DFT results

r²SCAN+D3(BJ)-ATM predicts that Li2TiCl6 (space group R-3) (remark: without LO-TO splitting) has a top optical phonon of 385 cm⁻¹.
DFT (PBEsol) predicts that K3AlP2 (space group Ibam) (+2.4% biaxial strain in the (001) plane, other dimensions held) (remark: doubtful) has a static permittivity of 12.1.
PET-MAD-S 1.6 (machine-learned potential) predicts that C15 TiCo2 (space group Fd-3m) (+1% biaxial strain in the (110) plane) has an energy relative to the unstrained cell of 2.621 meV/atom and a mean in-plane stress, positive in tension of 3.463 GPa.
r²SCAN+SOC predicts that Sc3W2Se (space group Immm) has an energy of formation of 0.15 eV per atom.
HSE06 hybrid DFT gives LiAg2Ga3O6 (space group C2/m) a volume of 11.7 Å³ per atom.
r²SCAN+D3(BJ)-ATM predicts that BaSr3N4Cl2 (space group P1) has a volume of 20.5 Å³ per atom.
DFT (PBEsol) predicts that VIr2Zn (space group P4/mmm) (remark: without LO-TO splitting) has a top optical phonon of 293 cm⁻¹.
r2SCAN meta-GGA predicts that B2 RhGa (space group Pm-3m) has a resistivity at 300 K of 12.2 μΩ cm.
TM predicts that LiKSO4 (space group I-4) (remark: doubtful) has a hole mass (harmonic mean over directions) of 7.134 m_e.
DFT (PBEsol) gives Ge7Si3 (space group R3m) (+1.6% biaxial strain in the (11-20) plane) a lowest optical phonon at the zone centre (negative if imaginary) of 50.47 cm⁻¹.
TASK gives AlBPSb (space group P3m1) (+1% biaxial strain in the (0001) plane) a theoretical smallest direct gap of 1.514 eV.
DFT (PBEsol) predicts that L10 CoPt (space group P4/mmm) (+2.4% uniaxial strain along [110]) has a lowest optical phonon at the zone centre (negative if imaginary) of 147.8 cm⁻¹.
vdW-DF-cx predicts that Pt3TeS2Se3 (space group Cm) (-2% uniaxial strain along [010]) has a density of states within about 0.2 eV of the Fermi level of 0.118 states/eV per atom.
DFT (PBEsol) predicts that BaBS3 (space group P1) has a volume of 24.5 Å³ per atom.
When TaGaCo2 (Fm-3m) is measured, the volume is 12.99 Å³/atom (diffraction). r2SCAN meta-GGA predicts that TaGaCo2 (space group I4/mmm) has a volume of 12.9 Å³ per atom.
r2SCAN meta-GGA gives SrHgF4 (space group P4/mmm) (on the lattice of CaHgF4) a median energy of the optical transitions of 13.09 eV.
PET-OMat-S (machine-learned potential) predicts that MgAl2Se4 (space group I-42m) has a volume of 25.8 Å³ per atom.
DFT (PBEsol) gives Y10PN (space group P2/m) a longitudinal speed of sound in a polycrystal of 4.197 km/s, a transverse speed of sound in a polycrystal of 2.330 km/s and an elastic Debye temperature of 255.5 K.
DFT (PBEsol) predicts that GaAl2As3 (space group P3m1) (+2% biaxial strain in the (10-10) plane) has an energy relative to the unstrained cell of 7.842 meV/atom and a mean in-plane stress, positive in tension of 2.735 GPa.
N12-SX gives Rb2NaInCl4 (space group P2/m) (on the lattice of Rb2NaInBr4) a theoretical smallest direct gap of 4.344 eV.
SCAN+rVV10 predicts that KCsLiVTe4 (space group I-4) has a volume of 38.0 Å³ per atom.
HSE12s predicts that BaMgB2O5 (space group C2) (remark: without LO-TO splitting) has a top optical phonon of 1426 cm⁻¹.
In the lab, MgSe (zinc blende, F-43m) shows a band gap of 4.05 eV (300 K). RS-DDH gives B4 MgSe a theoretical band gap of 4.12 eV.
MS2 gives Nb2CN (space group Cmc2_1) a volume of 11.3 Å³ per atom.